{"formula": "ordered PbS0.5Te0.5", "sg": "Pmmn", "xc": "LDA", "calculated lowest direct bandgap [eV]": 0.221}
{"formula": "TiRuSi", "sg": "Pnma", "xc": "WC", "formation enthalpy [eV atom⁻¹]": -0.8}
{"formula": "ordered GeSe0.5Te0.5", "sg": "Cm", "case": "+1% (010) biaxial strain", "xc": "PBEsol", "directionally averaged hole effective mass (harmonic mean) [m0]": 0.088, "strain energy E_s [meV/atom]": 1.316, "half-trace of the in-plane stress tensor (compression negative) [GPa]": 0.933}
{"formula": "SnSi5C6", "sg": "Pm", "xc": "BLYP", "remark": "doubtful: it includes the strain energy of another functional's geometry", "formation enthalpy [eV atom⁻¹]": 0.0}
{"formula": "SnHfSiO6", "sg": "P2", "case": "+3% strain along [010], no Poisson relaxation", "xc": "PBEsol", "m_e* [m0]": 0.87}
{"formula": "nickel trialuminide", "sg": "R-3m", "case": "+1.5% (0001) biaxial strain", "xc": "CHGNet 0.3.0 (machine-learned potential)", "volume [Å3/atom]": 15}
{"formula": "LaSc2BiO6", "sg": "R3", "xc": "r2SCAN+D3(BJ)-ATM", "frequency of the lowest Γ-point optical mode (negative values denote imaginary frequencies) [1/cm]": 84.24}
{"formula": "WMoS2Se2", "sg": "Pm", "xc": "r2SCAN+D3(BJ)", "calculated lowest direct bandgap [eV]": 1.255, "lab value": "WMoS2Se2 (alloy, P63/mmc): optical gap = 1.74 eV (nanostructure, UV-Vis absorbance)"}
{"formula": "Pd4GeSi", "sg": "P-6m2", "case": "at 4.5 GPa", "xc": "PBE", "density of electronic states g(E) within roughly 0.2 eV on either side of the Fermi level [states/eV per atom]": 0.491}
{"formula": "4H-silicon carbide", "case": "[11-20], [1-100] shear strain component = +2.4%", "xc": "SevenNet-0+D3(BJ) (machine-learned potential)", "strain energy E_s [meV/atom]": 2.234, "shear stress component [GPa]": 2.907}
{"formula": "In3GaTeSe3", "sg": "P3m1", "case": "under an applied pressure of 1 GPa", "xc": "PBE+D3(BJ)", "volume [Å3/atom]": 29}
{"formula": "ScFeCl6", "case": "two-dimensional (2D) nanosheet, in-plane ε_xx = ε_yy = +1%", "xc": "HSE06", "electron affinity χ [eV]": 5.6}
{"formula": "Sr2ZrNbO6", "sg": "P4/mmm", "xc": "r2SCAN", "density of electronic states g(E) within roughly 0.2 eV on either side of the Fermi level [states/eV per atom]": 0.228}
{"formula": "Ti2VSe3Te3", "sg": "P3m1", "xc": "rSCAN", "magnetic moment [μB per atom]": 0.1}
{"formula": "FeIr2Ni", "sg": "P-6m2", "xc": "PET-OMat-S (machine-learned potential)", "remark": "without LO-TO splitting", "highest optical phonon frequency at Γ [1/cm]": 309}
{"formula": "ScLuAl2S6", "sg": "P21/c", "xc": "r2SCAN", "directionally averaged hole effective mass (harmonic mean) [m0]": 0.694}